Simulation summary

When Hf₂ZrSiC₄ in No. 156 (P3m1-type order, 30% pairs of dissimilar atoms) is calculated with RS-DDH+SOC, the calculated band gap is 1.6 eV. We ran HSE06+D3 on GaS (gallium sulfide) in No. 166 (under biaxial strain of +2% in the (10-10) plane) and found that its calculated band gap is 2.6 eV. In the lab, GaS (3-layer polytype, R-3m) shows a band gap of 2.55 eV (film, room-temperature photoluminescence). We ran PBEsol on Ti₂CSn in No. 194 (at the lattice parameters of Ti₂CGe) and found that its calculated band gap is 0.0 eV. We ran r2SCANh on Sn3Si3N8 in Pm and found that its calculated band gap is 2.9 eV. We ran HSE06 on MnNiS₂ (manganese nickel sulfide) in No. 115 and found that its calculated band gap is 0.0 eV. When BaNdMn₂O₆ (barium neodymium manganese oxide) in No. 123 is calculated with PBEsol+DMFT (remark: 4f levels left out), the calculated band gap is 0.0 eV. We ran rev-vdW-DF2 on the Mo-Co-Al compound MoCo₄Al₅ in No. 123 (under biaxial strain of +2.4% in the (001) plane) and found that its calculated band gap is 0.0 eV. We ran HSE06+D3(BJ) on C₆H₂Cl₂N₂O in No. 19 and found that its calculated band gap is 2.9 eV. We ran LDA on rock-salt GaTe in Fm-3m (+1% uniaxial strain along [110], other dimensions held) and found that its calculated band gap is 0.0 eV. In experiments on unstrained GaTe (phase not stated), the band gap is 1.65 eV (direct). When C₁₂H₁₂N₂Te₂ in No. 2 (under 3 GPa) is calculated with RS-DDH, the calculated band gap is 2.5 eV. When HgGaBr₄ (mercury gallium bromide) in No. 2 (under biaxial strain of +1.5% in the (001) plane) is calculated with GW (G0W0 from PBE), the calculated band gap is 4.2 eV. We ran LDA on HfW₂S₈ (hafnium tungsten sulfide) in No. 164 and found that its calculated band gap is 0.9 eV. We ran HSE06 on Al₂GaP₂As in No. 107 (under biaxial strain of +0.5% in the (110) plane) and found that its calculated band gap is 0.0 eV. When MoCrGaC (molybdenum chromium gallium carbide) in No. 164 is calculated with LDA, the calculated band gap is 0.0 eV. We ran HSE06 on beta-Al2TiO5 in Cmcm (-2.4% biaxial strain in the (001) plane) and found that its calculated band gap is 4.8 eV. We ran HSE06 on SnGe₂SiO₈ in No. 81 and found that its calculated band gap is 5.1 eV. We ran PBEsol on 4H-Ag in P63/mmc (+1.5% shear strain between [1-100] and [11-20]) and found that its calculated band gap is 0.0 eV. When unstrained Ag (Fm-3m) is measured, the band gap is 0 eV (a metal, no gap). When Ba2VO3 in C2/m (on the lattice of Sr2VO3) is calculated with HISS, the calculated band gap is 2.2 eV. When CSi5 in R32 (-0.5% biaxial strain in the (0001) plane) is calculated with vdW-DF-cx, the calculated band gap is 0.2 eV. When Sc5Ge3 in P63/mcm (+2.4% uniaxial strain along [1-100], other dimensions held) is calculated with HISS, the calculated band gap is 0.0 eV. When SnSe (tin selenide) in No. 186 is calculated with rev-vdW-DF2, the calculated band gap is 0.0 eV. As measured, SnSe (B29, Pnma) has a band gap of 0.88 eV. When beta-Ga₂Se₃ in No. 9 (strained +3.6% in shear between [100] and [010]) is calculated with TM, the calculated band gap is 1.4 eV. Measurements on unstrained Ga2Se3 (β, Cc) find a band gap of 1.98 eV (300 K, electrical). When AgZn₂GaO₄ (silver zinc gallium oxide) in No. 42 is calculated with WC, the calculated band gap is 0.0 eV. We ran HSE06 on Ba2RuN2 in I4/mmm and found that its calculated band gap is 0.3 eV. We ran r2SCAN on Ni₆BBi₂ in No. 225 (+0.5% strain applied along the [110] axis) and found that its calculated band gap is 0.0 eV. When Rb₅LiSbAs in No. 160 is calculated with PBEsol, the calculated band gap is 0.4 eV. We ran SCAN+rVV10 on In₂S₂Se in No. 166 (at the lattice parameters of Sb₂S₂Se) and found that its calculated band gap is 0.8 eV. When Cr₃Te₂Se₂ in No. 12 (spin-restricted) is calculated with PBEsol, the calculated band gap is 0.0 eV. We ran HSE06+D3(BJ) on C14H6Br2O2 in P-1 (at 2 GPa) and found that its calculated band gap is 2.0 eV. We ran DD-r2SCANH on CaMgTi₄O₁₀ (calcium magnesium titanium oxide) in No. 38 and found that its calculated band gap is 6.1 eV. We ran HSE06 on CaSi₂O₅ in No. 15 (at the lattice parameters of CaGe₂O₅) and found that its calculated band gap is 5.5 eV. We ran AM05 on Al₄NP₂Sb in No. 6 (Pm-type order, 46% pairs of dissimilar atoms) and found that its calculated band gap is 0.0 eV.